DFT results

compound & symmetry & case & functional & remark & calculated min. direct gap [eV] & lab value \\
\hline
SnGe2SeTe2 & Cm & (010) surface, 6.3 Å film & PBEsol & - & 0.718 & - \\
Sb2S3 & Pnma & - & PBE0@PBE & - & 2.347 & smallest direct gap = 1.72 eV (single crystal, optical absorption) \\
rocksalt magnesium telluride & - & (110) facet, 12.5 Å film & PBEsol+D3(BJ) & - & 0.652 & bulk MgTe (F-43m): band gap = 3.6 eV \\
SnSiO$_{4}$ & P$\bar{4}$2$_{1}$m & (100) facet, 6.7 Å film & HSE06@PBE & - & 3.653 & - \\
Ga$_{3}$PSb$_{2}$ & Imm2 & (010) facet, 6.3 Å film & PBEsol & doubtful: the gap is so narrow that the bands may be crossed or inverted & 0.354 & - \\
BaSeS & Cc & (010) facet, 9.9 Å film & PBE0@PBE & - & 2.952 & - \\
WTiO$_{5}$ & Pmn2$_{1}$ & (100) facet, 5.7 Å film & r2SCAN & - & 2.645 & - \\
In$_{2}$Te$_{2}$S & Cm & (010) facet, 8.5 Å film & PBE & - & 1.319 & - \\
BiSbS$_{2}$I$_{2}$ & Pmc2$_{1}$ & - & PBE+D3(BJ) & - & 1.669 & - \\
wurtzite AlP & P63mc & - & HSE06 & - & 3.169 & AlP (cubic, F-43m): smallest direct gap = 3.6 eV (4.2 K, at Γ point) \\
Na$_{3}$VO$_{4}$ (sodium orthovanadate) & I$\bar{4}$2m & (100) facet, 5.0 Å film & LDA & - & 2.608 & - \\
B1 aluminum nitride & - & (110) facet, 5.7 Å film & HSE06 & - & 1.955 & AlN (F-43m): smallest direct gap = 5.93 eV (film, spectroscopic ellipsometry) \\